Computed values

Q: What does PBEsol give for ScIr2AuB2 (space group Cmmm)?
A: The heat of formation is -0.3 eV per atom.

Q: What does PBEsol give for the Y-Ru-Co compound Y2RuCo3 (space group R-3m)?
A: The bulk elastic modulus is 140 GPa.

Q: What does PBEsol give for In5P4Sb (space group Imm2) (-3.6% biaxial strain in (100), no Poisson relaxation) (remark: without LO-TO splitting)?
A: The highest-frequency Γ mode without LO–TO splitting is 360 cm^-1.

Q: What does r²SCAN give for the magnesium zinc oxide MgZn2O3 (space group Immm)?
A: The Tr(κ_L)/3 at room temperature is 12.56 W/mK and the isotropic average of the lattice thermal conductivity tensor at room temperature in the absence of isotopic disorder is 12.75 W/mK.

Q: What does PBEsol give for Sn6SSe3Te2 (space group Pmm2) (at the lattice parameters of Pb6SSe3Te2)?
A: The calculated energy band gap is 0.0 eV.

Task: estimate the HSE03 result for Cu2SiO4 (space group I-42d) (ε_biax = -0.8% in the (001) plane).
Answer: maximum spin magnetic moment on a single atom 0.806 Bohr magnetons, strain energy E_s 0.783 meV/atom and average in-plane stress (σ_xx + σ_yy)/2 (tensile > 0) -1.354 GPa

Q: What does EAM (force field) give for the Ti-Mo-Co compound Ti5MoCo4 (space group P4/mmm) (ε_biax = +1.5% in the (110) plane)?
A: The strain energy E_s is 4.775 meV/atom and the average in-plane stress (σ_xx + σ_yy)/2 (tensile > 0) is 3.333 GPa.

Q: What does PET-MAD-S 1.6 (machine-learned potential) give for LaYGeSe (space group R3m) (remark: without LO-TO splitting)?
A: The highest-frequency Γ mode without LO–TO splitting is 183 cm^-1.

Q: What does MACE-MPA-0 (machine-learned potential) give for Ag2HgGeTeSSe2 (space group P1)?
A: The heat of formation is -0.2 eV per atom.

Q: What does PBEsol+SOC give for lithium monoboride (LiB) (space group P6_3/mmc) (at the lattice parameters of IrB)?
A: The minimum optical phonon frequency ω_min at the Γ point (imaginary modes negative) is -399.6 cm^-1.

Q: What does WC give for Cd2PtAg (space group P4/mmm) (remark: doubtful)?
A: The mean Fermi speed is 8.824 10⁵ m/s.

Q: What does PBEsol give for the hafnium niobium carbide HfNb2C (space group Cmmm) (remark: without LO-TO splitting)?
A: The highest-frequency Γ mode without LO–TO splitting is 714 cm^-1.

Q: What does SCAN+rVV10 give for AgIn3As2Te2 (space group P-4m2)?
A: The heat of formation is -0.3 eV per atom.

Q: What does PBEsol+D3(BJ) give for B2BrI5 (space group Pm) (external pressure of 6 GPa)?
A: The cell volume per atom is 25 Å3/atom.

Q: What does PBEsol give for KSeBiS (space group Cm)?
A: The heat of formation is -0.7 eV per atom.

Q: What does PBEsol give for the magnesium lead tin sulfide MgPb2SnS4 (space group C2/m)?
A: The calculated energy band gap is 0.3 eV.

Task: estimate the r²SCAN result for Hf2GeN (space group P6_3/mmc) (ε_biax = -1.2% in the (0001) plane).
Answer: electronic density of states near the Fermi level (within about 0.2 eV) 0.327 states/eV per atom, strain energy E_s 2.881 meV/atom and average in-plane stress (σ_xx + σ_yy)/2 (tensile > 0) -2.566 GPa

Task: estimate the MACE-MPA-0 (machine-learned potential) result for the gadolinium copper oxide GdCuO2 (space group P6_3/mmc) (ε_biax = -2% in the (0001) plane) (remark: without LO-TO splitting).
Answer: highest-frequency Γ mode without LO–TO splitting 697 cm^-1

Q: What does PBEsol give for gallium fluoride (GaF3) (space group R-3c)?
A: The cell length a is 4.987 Å, the cell length c is 13.13 Å, the mass density is 4.462 g/cm^3, the average nearest-neighbor distance is 1.900 Å and the mean bond length at the Ga site for 6-fold coordination is 1.900 Å.
In the lab, GaF3 (R-3c) shows a = 5.012, c = 12.99 Å (293 K, diffraction) and a density of 4.47 g/cm³ (rhombohedral).

Q: What does TASK give for In4SbP3 (space group Cm)?
A: The calculated energy band gap is 0.7 eV.

Q: What does PET-OMat-S (machine-learned potential) give for the Nb-V-Fe compound NbVFe (space group Imma)?
A: The minimum optical phonon frequency ω_min at the Γ point (imaginary modes negative) is 104.9 cm^-1.

Task: estimate the LDA result for the Ti-Ni-In compound TiNi2In (space group Fm-3m).
Answer: cell volume per atom 13 Å3/atom

Task: estimate the r²SCAN result for NbZrCN (space group R3m) (on the lattice of VZrCN) (remark: without LO-TO splitting).
Answer: highest-frequency Γ mode without LO–TO splitting 705 cm^-1

Q: What does MACE-MPA-0 (machine-learned potential) give for Sr2Ag4Ga2SnSi (space group C2)?
A: The Debye temperature derived from elastic moduli is 156.6 K.

Task: estimate the r²SCAN result for the magnesium zinc nitride Mg2ZnN2 (space group I4/mmm).
Answer: cell length a 3.121 Å, cell length c 12.16 Å, mass density 3.983 g/cm^3, average nearest-neighbor distance 1.960 Å, distance from zinc to the closest atom in its first coordination shell 1.833 Å and longest center-to-vertex distance in the Zn coordination polyhedron 1.833 Å

Q: What does MACE-MPA-0 (machine-learned potential) give for Sr2LaNbO6 (space group C2/m)?
A: The heat of formation is -3.1 eV per atom.

Task: estimate the PBEsol result for the rhodium gold germanide Rh2AuGe (space group P4/mmm) (at the lattice parameters of Rh2CuGe) (remark: without LO-TO splitting).
Answer: highest-frequency Γ mode without LO–TO splitting 309 cm^-1

Q: What does HSE06 give for the Ti-Zn-Bi compound TiZnBi (space group I4/mmm)?
A: The heat of formation is -0.2 eV per atom.

Task: estimate the PET-OMAD-S (machine-learned potential) result for the Mg-Y-Al compound Mg2Y3Al (space group P-3m1).
Answer: minimum optical phonon frequency ω_min at the Γ point (imaginary modes negative) 90.90 cm^-1

Task: estimate the PBEsol result for the rubidium potassium selenide RbKSe (space group P4/nmm).
Answer: Debye temperature derived from elastic moduli 155.4 K

Q: What does PBEsol give for the strontium lanthanum zirconium oxide SrLaZr2O6 (space group I-42m) (remark: without LO-TO splitting)?
A: The highest-frequency Γ mode without LO–TO splitting is 705 cm^-1.

Task: estimate the HSE06 result for the Fe-In-Pb compound Fe2InPb (space group Imm2).
Answer: cell volume per atom 20 Å3/atom